Simulation summary

crystal & symmetry & system & theory & remark & result & experimental value \\
\hline
TbReMnGe2 & Imma & - & DFT (PBE) & - & formation enthalpy -0.39 eV/atom & - \\
platinum nickel germanide PtNiGe$_{2}$ & Pmn2$_{1}$, no. 31 & under biaxial strain of -1% in the (001) plane & DFT (PBEsol) & - & cell volume per atom 14.7 Å³/atom & - \\
ordered Hf$_{0.5}$Ti$_{0.5}$Ge & Amm2, no. 38 & under +4.5% shear between [001] and [100] & DFT (PBEsol) & - & average nearest-neighbor distance 2.632 angstrom; shortest Ti–neighbor distance in the first coordination shell 2.599 angstrom; distance from Ti to its farthest first-shell neighbor 3.083 angstrom & - \\
ordered Ba$_{0.5}$Sr$_{0.5}$ZrO$_{3}$ & P4/mmm, no. 123 & - & DFT (PBE) & doubtful & hole effective mass (harmonic mean over directions) 1.235 m₀ & - \\
AgNi & P3m1 & on the lattice of AgCu & vdW-DF-cx & - & magnetization M 0.27 Bohr magnetons per atom & - \\
nickel sulfide NiS$_{3}$ & Pmmm, no. 47 & - & r2SCAN meta-GGA & - & calculated band gap 0.00 eV & - \\
L12 FeNi$_{3}$ & - & under biaxial strain of -1% in the (001) plane & EAM (force field) & - & strain energy E$_{s}$ 2.677 meV atom⁻¹; average in-plane stress (σ$_{xx}$ + σ$_{yy}$)/2 (tensile > 0) -4.338 GPa & - \\
ordered WS$_{1.25}$Se$_{0.75}$ & Pm, no. 6 & Pm ordering, 54% unlike pairs & r2SCAN0 & doubtful: it includes the strain energy of another functional's geometry & energy relative to the Pm ordering with 25% unlike pairs -4.782 meV atom⁻¹ & - \\
VWCN & R3m, no. 160 & - & PW91 & - & mean density of states in a window of roughly ±0.2 eV centred on E$_{F}$ 0.464 states/eV per atom; average band velocity magnitude at E$_{F}$ 4.324 10⁵ m/s & - \\
ordered InP$_{0.25}$As$_{0.75}$ & Pc, no. 7 & - & DFT (PBEsol) & - & cell volume per atom 27.5 Å³/atom & - \\
yttrium aluminum oxide YAlO$_{3}$ & R$\bar{3}$c, no. 167 & - & DFT (PBE) & - & calculated band gap 5.12 eV & - \\
lead cadmium iodide Pb$_{2}$CdI$_{6}$ & P3m1, no. 156 & - & DFT-LDA & - & electron effective mass 0.57 m₀ & - \\
α-Si$_{3}$N$_{4}$ & - & - & PET-OMat-S (machine-learned potential) & - & formation enthalpy -1.17 eV/atom & formation enthalpy = -850.9 kJ/mol, or -1.26 eV/atom (α) \\
ordered Sn$_{0.125}$Si$_{0.375}$Ge$_{0.5}$ & Cm, no. 8 & under biaxial strain of -1.5% in the (100) plane & r2SCAN meta-GGA & - & cell volume per atom 22.5 Å³/atom & - \\
barium lanthanum niobium oxide Ba$_{2}$LaNbO$_{6}$ & C2/m, no. 12 & - & SevenNet-0 (machine-learned potential) & - & cell volume per atom 16.7 Å³/atom & volume = 16.10 Å³/atom (diffraction) \\
α-Zr & - & ε = +2% along [11$\bar{2}$0], all other strain components zero & EAM (force field) & - & lowest zone-centre optic mode frequency (negative when imaginary) 89.60 cm-1 & - \\
AlB4N5 & R3m & - & GFN1-xTB (tight binding) & without LO-TO splitting & highest Γ-point phonon frequency 1129 cm-1 & - \\
Mg$_{4}$As$_{2}$S & P$\bar{6}$m2, no. 187 & - & PET-OMat-S (machine-learned potential) & doubtful: the cell is unstable against strain in DFT & c$_{11}$ 65.36 GPa; c$_{12}$ 37.96 GPa; c$_{13}$ 21.78 GPa; c$_{33}$ 95.33 GPa; c$_{44}$ -4.66 GPa & - \\
In3Al2As4Sb & Cm & - & DFT (PBE) & doubtful: it includes the strain energy of another functional's geometry & formation enthalpy -0.27 eV/atom & - \\
GeBi$_{2}$Te$_{4}$ & - & sheet, in-plane uniaxial ε = +1.6%, ⊥ shortest lattice translation & PW91 & - & calculated smallest valence-to-conduction band gap at the same k-point 1.131 eV & - \\
GeSSe & C2, no. 5 & - & PET-OMAD-S (machine-learned potential) & - & Hill shear modulus 31.31 GPa; E$_{Hill}$ 78.02 GPa; isotropic Poisson ratio (VRH) 0.246; longitudinal wave velocity of the polycrystalline aggregate 4.304 km/s; speed of sound (shear waves, polycrystal) 2.498 km/s; Debye temperature (elastic) 302.7 K & - \\
Mn$_{6}$Ga$_{2}$CN & P4/mmm, no. 123 & -2.25% uniaxial strain parallel to [001] & DFT (PBEsol) & - & mean density of states in a window of roughly ±0.2 eV centred on E$_{F}$ 0.758 states/eV per atom; spin polarisation in the vicinity of the Fermi level -36.67 %; largest on-site spin moment 1.136 μ_B & - \\
Pd-Li compound Pd$_{3}$Li & Pm$\bar{3}$m, no. 221 & - & PET-OMAD-S (machine-learned potential) & - & lowest zone-centre optic mode frequency (negative when imaginary) 150.6 cm-1 & - \\
scandium carbide Sc$_{4}$C$_{3}$ & R$\bar{3}$m, no. 166 & - & PET-OMat-S (machine-learned potential) & - & lowest zone-centre optic mode frequency (negative when imaginary) 113.5 cm-1 & - \\